{"compound": "Mg2GeO4", "space_group": "I-42d", "system": "+3% biaxial strain in the (001) plane, other dimensions held", "method": "DFT (r2SCAN)", "total energy per atom referenced to zero strain [meV per atom]": 14.17, "⟨σ∥⟩ (tension positive) [GPa]": 6.557}
{"compound": "HgPbF6", "space_group": "#147", "method": "DFT (r2SCAN)", "density of electronic states g(E) within roughly 0.4 eV on either side of the Fermi level [states/eV per atom]": 0.155}
{"compound": "CdMg4O5", "space_group": "#139", "method": "SevenNet-0 (machine-learned potential)", "single-crystal elastic constant C44 [GPa]": 77.27, "polycrystalline Poisson's ratio ν (Hill average)": 0.297, "polycrystalline P-wave velocity [km s⁻¹]": 7.451, "polycrystalline shear wave velocity [km s⁻¹]": 4.006, "θD from elastic constants [K]": 604.6}
{"compound": "FePt3Cd2", "space_group": "#123", "method": "hybrid DFT (HSE06)", "single-crystal elastic constant C13 [GPa]": 137.9, "single-crystal elastic constant C33 [GPa]": 228.9, "single-crystal elastic constant C44 [GPa]": 65.20, "maximum spin magnetic moment on a single atom [μ_B]": 3.687, "polycrystalline Poisson's ratio ν (Hill average)": 0.346, "polycrystalline P-wave velocity [km s⁻¹]": 4.006}
{"compound": "BaSiAs2O8", "space_group": "#12", "method": "hybrid DFT (HSE06)", "theoretical minimum direct band gap [eV]": 5.760}
{"compound": "HfZrSi2", "space_group": "P4/mmm", "system": "+2% uniaxial strain along [100]", "method": "SCAN", "volume [Å3/atom]": 19.2}
{"compound": "Hf2TiSiO8", "space_group": "Cmm2", "method": "DFT (r2SCAN)", "theoretical electronic band gap [eV]": 2.55}
{"compound": "Al8Pb", "space_group": "#139", "method": "DFT (r2SCAN)", "volumetric mass density [g/cm3]": 4.369, "average nearest-neighbor distance [Å]": 2.786}
{"compound": "Ni5In2", "space_group": "#66", "method": "WC", "density of electronic states g(E) within roughly 0.4 eV on either side of the Fermi level [states/eV per atom]": 1.040}
{"compound": "MgPt8", "space_group": "#139", "method": "MACE-MPA-0 (machine-learned potential)", "volume [Å3/atom]": 15.5}
{"compound": "TiNiZn5", "space_group": "#123", "method": "revTPSS", "density of electronic states g(E) within roughly 0.2 eV on either side of the Fermi level [states/eV per atom]": 0.465}
{"compound": "La3Co2N6", "space_group": "I4/mmm", "method": "PET-OMat-S (machine-learned potential)", "softest optical mode frequency at q = 0 (negative if unstable) [cm-1]": 37.23}
{"compound": "Pu2SOF2", "space_group": "#115", "system": "P-4m2-ordered, unlike-pair fraction 67%", "method": "hybrid DFT (HSE06)", "remark": "doubtful", "theoretical electronic band gap [eV]": 2.40}
{"compound": "Pb4GaTaO8", "space_group": "#65", "method": "DFT (PBEsol)", "theoretical electronic band gap [eV]": 1.67}
{"compound": "Au4InSb3", "space_group": "#65", "system": "-0.75% equibiaxial strain in (010)", "method": "MACE-MPA-0 (machine-learned potential)", "total energy per atom referenced to zero strain [meV per atom]": 1.193, "⟨σ∥⟩ (tension positive) [GPa]": -1.094}
{"compound": "C16H4F6P2S2", "space_group": "#2", "method": "DFT (LDA)", "electron band mass [m_0]": 3.81}
{"compound": "β-WB", "method": "DFT (r2SCAN)", "distance from tungsten to the furthest atom in its first coordination sphere [Å]": 2.482}
{"compound": "Mg4ZnS5", "space_group": "#160", "system": "[11-20] axis strained by +1.5%, remaining dimensions unchanged", "method": "hybrid DFT (HSE06)", "average nearest-neighbor distance [Å]": 2.424, "distance from sulfur to the closest atom in its first coordination shell [Å]": 2.356, "distance from sulfur to the furthest atom in its first coordination sphere [Å]": 2.460}
{"compound": "Rh10SnGe5", "space_group": "#6", "method": "DFT (r2SCAN)", "volumetric mass density [g/cm3]": 10.88, "average nearest-neighbor distance [Å]": 2.459, "a-axis length [Å]": 5.537, "unit-cell parameter b [Å]": 3.994, "c lattice constant [Å]": 10.44, "conventional unit cell angle β [deg]": 92.92}
{"compound": "SrPtSn2Ge", "space_group": "I4mm", "method": "DFT (PBEsol)", "B0 [GPa]": 76}
{"compound": "PbTe2", "space_group": "Pa-3", "method": "SG4", "polycrystalline P-wave velocity [km s⁻¹]": 2.309, "polycrystalline shear wave velocity [km s⁻¹]": 0.665, "θD from elastic constants [K]": 67.96}
{"compound": "Cu2CdSiSe2Te2", "space_group": "#5", "system": "uniaxially strained by -3% along [001]", "method": "DFT (PBEsol)", "hole effective mass mh* harmonically averaged over directions [m_0]": 0.142, "total energy per atom referenced to zero strain [meV per atom]": 2.900, "uniaxial normal stress (compression negative) [GPa]": -1.197}
{"compound": "YPt2Al", "space_group": "#194", "method": "DFT (PBEsol)", "single-crystal elastic constant C33 [GPa]": 201.0, "single-crystal elastic constant C44 [GPa]": 60.52, "polycrystalline Poisson's ratio ν (Hill average)": 0.335, "polycrystalline P-wave velocity [km s⁻¹]": 4.306, "polycrystalline shear wave velocity [km s⁻¹]": 2.146, "θD from elastic constants [K]": 272.3}
{"compound": "FrCrS2", "space_group": "#166", "method": "PBEsol+SOC", "total magnetic moment per atom [μB/atom]": 0.75}
{"compound": "dry ice (CO2)", "method": "HSE06+D3", "remark": "without LO-TO splitting", "highest phonon wavenumber at q = 0 (without LO–TO splitting) [cm-1]": 2455, "experiment": "CO2 (alpha-CO2 (cubic), Pa-3): highest zone-centre phonon 2344 cm⁻¹ (film, 65 K, infrared transmission spectroscopy)"}
{"compound": "MnFeHfSi2", "space_group": "#119", "method": "DFT (LDA)", "total magnetic moment per atom [μB/atom]": 0.52}
{"compound": "HfTiCSi", "space_group": "#6", "system": "+2% equibiaxial strain in (100)", "method": "DFT (r2SCAN)", "volume [Å3/atom]": 14.5}
{"compound": "Mg2TaPt4Si3", "space_group": "P-4m2", "method": "DFT (PBEsol)", "remark": "without LO-TO splitting", "highest phonon wavenumber at q = 0 (without LO–TO splitting) [cm-1]": 472}
{"compound": "CSe2", "space_group": "#64", "method": "r2SCANh", "theoretical electronic band gap [eV]": 2.57}
{"compound": "V6O", "space_group": "P-31m", "method": "DFT (LDA)", "remark": "doubtful: it includes the strain energy of another functional's geometry", "enthalpy of formation [eV per atom]": -0.57}
{"compound": "CuNb13O33", "space_group": "#12", "system": "+4.5% equibiaxial strain in (100)", "method": "PET-MAD-S 1.6 (machine-learned potential)", "volume [Å3/atom]": 15.0, "experiment": "unstrained CuNb13O33 (C2/m): volume 14.04 Å³/atom (294 K, diffraction)"}
{"compound": "MgZr3N", "space_group": "Pm-3m", "method": "AM05", "density of electronic states g(E) within roughly 0.2 eV on either side of the Fermi level [states/eV per atom]": 0.476}